Sn₄Mg₃GeO₈ (space group Pm), under 4.5 GPa; r2SCAN0; calculated band gap E_g: 1.46 eV
BaB₂O₄ (space group R3c), uniaxial strain ∥ [0001]: +2%, transverse dimensions constant; PET-OMat-S (machine-learned potential); energy relative to the unstrained structure: 0.796 meV/atom; axial stress under uniaxial loading (tensile positive): 0.842 GPa
VHfS4 (space group I-4); DFT (PBEsol); density of states N(E) averaged over approximately E_F ± 0.2 eV: 0.618 states/eV per atom; spin polarisation in the vicinity of the Fermi level: 94.82 %; maximum site-projected spin moment: 0.870 Bohr magnetons
C2H5O3Re (space group P21/c), at 4.5 GPa; r2SCAN+D3(BJ); conduction-band effective mass: 2.84 m_0
H₄Hg₂N₂BrCl (space group Pmm2), (001) biaxial strain, ε = +2.4%; HSE06 hybrid DFT; maximum distance from H to its first-shell neighbors: 1.024 Å; out-of-plane strain ε_⊥ for the (001) orientation: -2.705 %
VCrIr6 (space group P4/mmm); SevenNet-l3i5 (machine-learned potential); elastic stiffness constant C44: 219.0 GPa; Poisson's ratio (Voigt–Reuss–Hill average): 0.280; longitudinal sound speed in the polycrystalline material: 5.451 km/s; polycrystalline shear wave velocity: 3.015 km/s; Debye temperature derived from elastic moduli: 414.4 K
α-YSF (space group P4/nmm); PET-OMAD-S+D3(BJ) (machine-learned potential); cell volume per atom: 15.3 Å3/atom; vs measured: YSF (P63/mmc): volume 19.88 Å³/atom (diffraction)
Bi₃SnGaZn (space group Imm2), [001], [100] shear strain component = +4.5%; r2SCAN meta-GGA; average nearest-neighbor distance: 2.760 Å; minimum distance from Zn to its nearest neighbors: 2.699 Å; maximum distance from Zn to its first-shell neighbors: 2.741 Å
CdPbSe₂ (space group P3m1); vdW-DF3-opt1; hole effective mass (harmonic mean over directions): 0.993 m_0
Mn₃CaSiGe₃O₁₂ (space group R3̄); HSE06 hybrid DFT (remark: not the ground state); calculated band gap E_g: 2.75 eV
AuCuK₂I₆ (space group I4/mmm); HSE06 hybrid DFT; photon energy at which the absorption coefficient reaches 10 μm⁻¹: 1.154 eV; index of refraction at 589 nm: 1.512; absorption index k at 589 nm: 1.696; index of refraction at 193 nm: 2.284; absorption index k at 193 nm: 0.959
AlInCdSe₄ (space group I4̄), lattice fixed to that of MgInAlSe₄; HSE06 hybrid DFT; calculated smallest valence-to-conduction band gap at the same k-point: 2.411 eV
TaAl (space group P4/mmm); r2SCAN meta-GGA; cell volume per atom: 16.6 Å3/atom
rutile SnO₂ (space group P4₂/mnm); r2SCAN meta-GGA; conduction-band effective mass: 0.22 m_0; vs measured: electron mass 0.3 m_e (density-of-states)
WCu5 (space group P-62m); r2SCAN meta-GGA; cell volume per atom: 12.3 Å3/atom
AlNi (space group P2₁3); PBEsol+DMFT; largest persistent d-electron local moment in the paramagnet: 0.035 Bohr magnetons; largest instantaneous d-electron local moment: 0.949 Bohr magnetons; QP mass enhancement: 1.156